1. SrCrO4 [I41/a], Li on Sr's site, in the growth that favours it most: r²SCAN with HSE06 band edges ΔHf (EF = E_VBM + Eg/2) 1.95 eV
2. monoclinic MoCrGa2O6 [C2/c, no. 15], (1 0 0) face, terminated by Ga over O, from the bulk band edges: r²SCAN+U valence band maximum below the vacuum level 6.80 eV
3. tetragonal BeZn3S4 [I-42m, no. 121], Zn antisite on the S site: r²SCAN with HSE06 band edges number of unpaired spins in charge state +2 0.00, number of unpaired spins in charge state +1 1, number of unpaired spins in charge state 0 0.00, number of unpaired spins in charge state -1 1, number of unpaired spins in charge state -2 0.00
4. Cu2CdSiTe2S2 [C2], (110) surface, ending in half a plane of Te over Cd, from the bulk band edges: DFT-HSE06 electron affinity (EA) 3.84 eV
5. PbxMg1−xSe (x = 0.489) [Fm-3m, no. 225], randomly mixed alloy: r²SCAN+rVV10 formation enthalpy -1.02 eV atom⁻¹
6. β-Ga2O3 [C2/m], Fe on Ga's site next to Li on Ga's site: DFT-HSE06 binding energy of the complex (Fermi level at the host's own trapped hole's level, > 0 is attractive) 0.06 eV, binding energy of the complex (Fermi energy at mid-gap, > 0 is attractive) 0.09 eV, binding energy of the complex (Fermi energy at the conduction band edge, > 0 is attractive) -0.30 eV, binding energy of the complex (neutral defects, > 0 is attractive) 0.24 eV
7. α-quartz silicon(IV) oxide, pair made of a B dopant on a Si site and F at an interstitial site: DFT-HSE06 (remark: B_Si–F_i(0) can rearrange into a lower defect; B_Si–F_i can rearrange into a lower defect; F_i(+1) can rearrange into a lower defect; F_i can rearrange into a lower defect) binding energy of the complex (Fermi energy at the valence band edge, > 0 is attractive) 1.47 eV
8. tetragonal MgAs4 [P4_12_12, no. 92], Sn dopant on an As site, Wyckoff position 8b at (0.07, 0.68, 0.8): DD-RSH-CAM (remark: further charges may be stable) E(0/-) - E_VBM 0.38 eV, E_CBM - E(0/-) 1.08 eV
9. high-temperature Ru2Ge3, (0 0 1) face, terminated by half a layer of Ru over 2 Ge: DFT-r2SCAN half the trace of the surface stress tensor (tensile positive) -0.6 N/m
10. cubic CdNi3N [Pm-3m, no. 221], (1 1 1) face, terminated by N over Ni3Cd: DFT-r2SCAN work function Φ 5.00 eV
11. ZrNb3Ga2C2 [P3m1], neutral Ga vacancy, site 1a at 0 0 0.66, Ga-rich: DFT-r2SCAN energy of formation with atoms fixed at their unrelaxed positions 2.67 eV, net magnetic moment change Δμ 0.0 Bohr magnetons
12. orthorhombic YAsS [Pnma, no. 62], neutral S vacancy defect, S-rich limit: DFT-r2SCAN formation energy E_f 4.23 eV
13. CaCu5-type YFe5 [P6/mmm], (10-11) surface, ending in Fe over Fe and Fe: DFT-r2SCAN work function Φ 3.71 eV
14. stannite ZnCu2GeTe4, (1 1 2) face, terminated by Cu2ZnGe over 2 Te and, on the other side, terminated by 2 Te over 2 Te and Cu2ZnGe: r²SCAN+rVV10 avg. surface energy γs 0.52 J/m2, directionally averaged mean tensile surface stress f 0.5 N/m
15. orthorhombic Cu2SiSeS2 [Imm2, no. 44], Si antisite on the Cu site, at the chemical potential limit most favorable to the defect: r²SCAN with HSE06 band edges (remark: further charges may be stable) ΔHf (EF = E_VBM + Eg/2) 2.90 eV
16. monoclinic TiSi2O6 [C2/c, no. 15], (1 0 0) face, terminated by half a layer of O over Si, half a layer of O and O: DFT-r2SCAN shift of the outer O atoms toward the vacuum, relative to the slab midplane -0.03 Å
17. Cu(TixCo1−x)2S4 (x = 0.75) [Fd-3m, no. 227], randomly mixed alloy: DFT-r2SCAN volume 17.2 Å3/atom
18. monoclinic iron monoxide (FeO) [C2/c, no. 15], (1 1 1) face, terminated by O over 2 Fe, from the bulk band edges: r²SCAN+U valence band maximum below the vacuum level 3.97 eV
19. Heusler Co2MnSb [Fm-3m], (100) surface, ending in 2 Co over MnSb: DFT-r2SCAN work function Φ 4.15 eV
20. monoclinic TiBa2S4 [P2_1/m, no. 11], Al dopant on a Ti site: DFT-HSE06 E(+/-) - E_VBM 0.93 eV, E_CBM - E(+/-) 2.37 eV
21. orthorhombic SnMnCs2Te4 [Fddd, no. 70], (0 1 0) face, terminated by 2 Te over Cs2MnSn: r²SCAN+rVV10 shift of the outer Te atoms toward the vacuum, relative to the slab midplane -0.10 Å
22. triclinic VAgP2Se6 [P1, no. 1]: r²SCAN+rVV10 exfoliation energy per unit area 16.8 meV/Å², energy of exfoliation 59 meV per atom, ionization potential (IP) of the isolated layer 5.66 eV, χ (monolayer) 4.96 eV
23. monoclinic CrSb2S4Br [C2/m, no. 12]: r²SCAN+rVV10 computed single-layer band gap 1.53 eV, computed smallest direct gap of the isolated layer 1.61 eV, computed monolayer bandgap with SOC 1.48 eV
24. monoclinic lutetium nickelate (LuNiO3) [P2_1/c, no. 14], (0 0 1) face, terminated by half a layer of O over LuO, from the bulk band edges: DFT-HSE06 valence band maximum below the vacuum level 6.47 eV
25. Ruddlesden–Popper Co3La4O10 [P2_1/c, no. 14], (0 1 0) face, terminated by half a layer of O over O, pattern: 2 of 2 that end so: DFT-r2SCAN half the trace of the surface stress tensor (tensile positive) 1.4 N/m
26. Ag2B2SeS3 [C2], Be on B's site, in the growth that favours it most: r²SCAN with HSE06 band edges ΔHf (EF = E_VBM + Eg/2) -0.50 eV
27. zinc-blende GaAs [F-43m], Zn on Ga's site next to a vacancy of As: DFT-HSE06 (remark: v_As can rearrange into a lower defect) binding energy of the complex (Fermi energy at the valence band edge, > 0 is attractive) 1.22 eV, binding energy of the complex (Fermi energy at mid-gap, > 0 is attractive) 0.75 eV, binding energy of the complex (neutral defects, > 0 is attractive) 1.70 eV
28. praseodymium indate perovskite, In antisite on the Pr site: r²SCAN with HSE06 band edges (remark: further charges may be stable) N_unpaired (excluding 4f, q = +2) 0.00, N_unpaired (excluding 4f, q = +1) 1, N_unpaired (excluding 4f, q = 0) 0.00, N_unpaired (excluding 4f, q = -2) 0.00
29. tetragonal Al8Cr4Dy [I4/mmm, no. 139], (1 0 1) face, terminated by Al over Al and Cr2Al2: DFT-r2SCAN work function Φ 4.38 eV
30. InxAl1−xN (x = 0.117) [P6_3mc, no. 186], randomly mixed alloy: DFT-r2SCAN avg. NN spacing (In–N) 2.11 Å, avg. NN spacing (Al–N) 1.90 Å
31. orthorhombic Mo2La2O7 [Pnnm, no. 58]: r²SCAN+U volume 13.4 Å3/atom [experiment: volume = 13.05 Å³/atom (diffraction)]
32. HfO2 [Pca21], Mg on Hf's site: DFT-r2SCAN (remark: the host may rearrange around Mg_Hf(0)) E(0/2-) - E_VBM 0.28 eV